Simulation summary

With r2SCAN, we obtain for L21 Co2VGa a magnetization M of 0.5 Bohr magnetons per atom. Experiment gives Co2VGa (Fm-3m) a saturation moment per atom of 0.4825 μB (L2_1 cubic full Heusler, 0 K, vibrating sample magnetometry).
With r²SCAN+rVV10, we obtain for the (211) NaPt3O4 surface (Pm-3n, #223) a surface energy per unit area of 1.9 J m-2.
Calculations on Cs2Na3InO4 (Ibam, #72) with r2SCAN yield a magnetization M of 0.0 Bohr magnetons per atom.
Calculations on Cs2Ta3SnSb4 (R-3m, #166) with r²SCAN+rVV10 yield a ΔE vs. competing phases of -27 meV atom⁻¹ and a density of states at the Fermi energy of 0.20 per eV per atom.
With r²SCAN, we obtain for tantalum-doped WS2 with a dopant concentration of 10^20 cm⁻³, grown at 900 °C and anion share 0 (remark: an upper limit) a log₁₀ of the charge carried by compensating defects in e per cm³ of 12.
With r2SCAN, we obtain for Na3Al3(PO4)4 (C2/c, #15) a magnetization M of 0.0 Bohr magnetons per atom.
With r²SCAN+D4, we obtain for CuXeI (P2_1/c, #14) a calculated energy band gap of 2.7 eV.
Calculations on Au3Pd/Re/Os(0001), 0 °C with RPBE yield a d-band center ε_d of -3.82 eV, a minimum exchange energy with the second layer of 1.13 eV and an adsorption energy of CO of -0.612 eV.
Calculations on scheelite-type bismuth orthoarsenate with r²SCAN+rVV10 yield an E_form of -1.5 eV atom⁻¹. When BiAsO4 (phase not stated) is measured, the formation enthalpy is -795.21 kJ/mol, or -1.3736 eV/atom (298.15 K).
With r²SCAN+rVV10, we obtain for CsMgPt5Bi2 (P4/mmm, #123) an E_form of -0.3 eV atom⁻¹.
With r²SCAN+rVV10, we obtain for plumbous iodide (P6_3/mmc, #194) an E_form of -0.7 eV atom⁻¹. When PbI2 (trigonal, P-3m1) is measured, the formation enthalpy is -175.5 kJ/mol (298 K).
With r2SCAN, we obtain for Ti2AlC MAX phase a volume of 14 Å³/atom.
With DD-r²SCANH with spin-orbit coupling, we obtain for potassium hexafluoroaurate(V) (R-3, #148) an E_g^dir − E_g (DD-r2SCANH) of 0.03 eV.
With r2SCAN, we obtain for Hf3Cu3Sn3Sb (R3c, #161) a crystallographic density D_x of 10.42 g/cm3, a ΔE vs. competing phases of 82 meV atom⁻¹, an atomization energy per atom of 4.53 eV atom⁻¹ and a density of states at the Fermi energy of 0.04 per eV per atom.
With r2SCAN, we obtain for Cs2Pt3AgTl4 (P6/mmm) a crystallographic density D_x of 7.41 g/cm3, an atomization energy per atom of 3.15 eV atom⁻¹ and a density of states at the Fermi energy of 0.506 per eV per atom.
Calculations on SrCd2Br6 (P-31m, #162) with rev-vdW-DF2 yield a magnetization M of 0.0 Bohr magnetons per atom.